First-principles data

orthorhombic perovskite barium titanate | SCAN | volume: 12.9 Å³ per atom [measured: volume 12.85 Å³/atom (diffraction)]
NiCoN₂Cl₂ (Amm2) | rev-vdW-DF2 (remark: not the ground state) | net spin moment: 0.10 μ_B/atom
Ti₃InN₄ (Pm-3m) | GFN1-xTB (tight binding) | volume: 8.5 Å³ per atom
zeta′-Au₅Sn, +0.75% biaxial strain in the (0001) plane | DFT (PBEsol) (remark: doubtful: the k-mesh, or the interpolation on it, may be too coarse) | total energy per atom referenced to zero strain: 1.135 meV/atom | mean biaxial stress (tension positive): 1.210 GPa